Calculated properties

formula & symmetry & system & experiment & method & remark & result \\
\hline
Cr5S8 & C2/m & - & - & rMS-RPBEl & not the ground state & electronic DOS in a window of about ±0.4 eV centered on the Fermi energy 0.305 states/eV per atom; degree of spin polarisation around E$_F$ 53.74 %; largest local magnetic moment (spin contribution) 2.786 μ_B \\
Ba4SbI5 & C2/m & (010) surface, 10.1 Å film & - & r²SCAN & - & valence band maximum below the vacuum level 3.8 eV \\
(001)-oriented monoclinic Fe$_2$Pd$_6$Ag surface & C2/m & t$_{film}$ = 7.6 Å & - & r²SCAN & - & average distance from each atom to its closest neighbor 2.520 Å; film thickness measured between the outermost atomic centers 6.250 Å; shortest interatomic distance 2.411 Å \\
tetragonal NaGaGeO$_4$ & I$\bar{4}$ & aluminum substitutional on gallium, substitution level 1/5 & - & r²SCAN & doubtful & substitutional energy -3.1 eV \\
half-Heusler TiPtGe & F-43m & Zr substituting for Pt, 1 in 8 & - & DFT-LDA & doubtful: it includes the strain energy of another functional's geometry & substitutional energy 6.0 eV \\
La2Pd4Ga3Si & C222 & neutral Si-on-Ga antisite (4-fold site), 30-atom cell & - & r²SCAN & - & mean outward NN displacement Δr around the defect -0.069 Å; greatest distance moved by any host atom 0.069 Å \\
(11$\bar{2}$0)-oriented hexagonal KBaBi surface & P6$_3$/mmc & t$_{film}$ = 12.1 Å & - & HSE12s & - & valence band maximum below the vacuum level 2.7 eV \\
(101)-oriented tetragonal ScCuOS surface & P4/nmm & t$_{film}$ = 13.2 Å & - & sX-LDA & doubtful: the cells may differ in a second way, such as a distortion that only some of them made, so their differences needn't come from the stated change & theoretical lowest direct band-gap energy E$_{dir}$ 2.600 eV \\
pyrite-type FeTe2 & Pa-3 & (001) surface, 12.4 Å film & - & PBEsol+DMFT & - & largest paramagnetic-state d-shell local moment at long times 1.462 μ_B; maximum equal-time d-shell moment 2.055 μ_B \\
Sn5S6Se4 & C2/m & sheet, 1 layer & bulk SnS1.2Se0.8 (alloy, P-3m1): optical gap = 1.71 eV (300 K, piezoreflectance) & HSE06+D3 & - & theoretical band gap 1.8 eV \\
tetragonal ZnAlGaSiAs$_4$ & I$\bar{4}$ & - & - & HSE & doubtful: two programs disagree under PBEsol & CBM effective mass 0.33 m_0 \\
(001)-oriented triclinic SnZnO$_2$ surface & P$\bar{1}$ & t$_{film}$ = 4.4 Å & - & r²SCAN & - & EA 2.9 eV \\
Pt5SiBi & P4/mmm & neutral Pt vacancy (11-fold site), 28-atom cell, from the pure elements & - & rMS-RPBEl & doubtful: it includes the strain energy of another functional's geometry & formation enthalpy 1.0 eV \\
Mn3Ga2Al2 & - & (100) film, about 8 Å thick (on the ordered crystal's own axes), with In for the outermost Al & - & GGA-PBEsol & - & electronic DOS in a window of about ±0.2 eV centered on the Fermi energy 0.697 states/eV per atom; degree of spin polarisation around E$_F$ -6.39 %; largest local magnetic moment (spin contribution) 2.960 μ_B \\
Y2Cu2P3 & P-1 & neutral P-on-Cu antisite (site 2 of 2), 28-atom cell & - & HSE & doubtful: the average over energy may be far from the value at the Fermi level itself, and can even change the other way & electronic DOS in a window of about ±0.4 eV centered on the Fermi energy 0.120 states/eV per atom \\
Hf18BiSi11 & Amm2 & - & - & r2SCAN+SOC & - & electronic DOS in a window of about ±0.4 eV centered on the Fermi energy 0.590 states/eV per atom \\
monoclinic NaLiAu$_2$Br$_4$ & P2/m & - & - & HSE & - & hole eff. mass (directional harmonic avg.) 1.291 m_0 \\
hexagonal CaCo$_2$In$_9$ & P6/mmm & iron substitutional on cobalt, substitution level 1/6 & - & r2SCAN+rVV10 & - & substitutional energy 0.8 eV \\
trigonal CoAuIn & P3m1 & - & - & MACE-MPA-0 (machine-learned potential) & - & elastic modulus C$_{11}$ 181.1 GPa; elastic modulus C$_{12}$ 109.1 GPa; elastic modulus C$_{13}$ 83.38 GPa; elastic modulus C$_{33}$ 172.9 GPa; elastic modulus C$_{44}$ 21.89 GPa \\
NaCaP & F-43m & (110) surface, 9.5 Å film & - & TASK & - & EA 0.8 eV \\
(100)-oriented orthorhombic ZnP$_2$ surface & Pna2$_1$ & t$_{film}$ = 4.6 Å & bulk ZnP2 (black modification (type 2)): band gap = 1.6 eV (single crystal, 2 K, from C exciton series, E parallel to c) & HISS & - & theoretical band gap 2.6 eV \\
hexagonal BaAuSn & P6$_3$/mmc & - & - & HSE & - & theoretical band gap 0.0 eV \\
monoclinic Rb$_2$AuCuTe$_2$ & C2/m & - & - & HSE & - & V/N 41 Å^3/atom \\
trigonal Pd$_3$AgCu$_2$ & P$\bar{3}$m1 & - & - & HSE & - & electronic DOS in a window of about ±0.2 eV centered on the Fermi energy 0.318 states/eV per atom \\
MnFe2Ni2 & R-3m & Ru substituting for Fe, 1 in 14 & - & HSE & doubtful: it includes the strain energy of another functional's geometry & substitutional energy 0.5 eV \\
(110)-oriented monoclinic Ta$_5$Cu surface & C2/m & t$_{film}$ = 6.4 Å & - & HSE & - & electronic DOS in a window of about ±0.2 eV centered on the Fermi energy 0.731 states/eV per atom \\
monoclinic Sn$_3$Ge$_8$C$_3$ & Cm & neutral carbon-site vacancy (site 1 of 3), cell size N$_{atoms}$ = 42 & - & GGA-PBEsol & - & greatest distance moved by any host atom 1.304 Å \\
(100)-oriented tetragonal NpFe$_2$Si$_2$ surface & I4/mmm & t$_{film}$ = 7.8 Å & - & GGA-PBEsol & doubtful & γ$_{surf}$ 2.4 J/m2 \\
tetragonal BaPt$_4$B$_4$ & I4/m & aluminum substitutional on boron, substitution level 1/12 & - & HSE & - & electronic DOS in a window of about ±0.4 eV centered on the Fermi energy 0.196 states/eV per atom \\
ErPd2Si2(100) surface & I4/mmm, no. 139 & d_slab = 8.2 Å & - & GGA-PBEsol & - & γ$_{surf}$ 1.6 J/m2 \\
PtGaSi & - & (101)-oriented film, about 10 Å thick, orientation given in the ordered crystal's axes, with aluminum in place of the outermost gallium & - & HSE & - & work function 4.7 eV \\
hexagonal Zr$_6$GaBi$_2$ & P$\bar{6}$2m & - & - & PET-OMat-S (machine-learned potential) & - & B$_0$ 100 GPa \\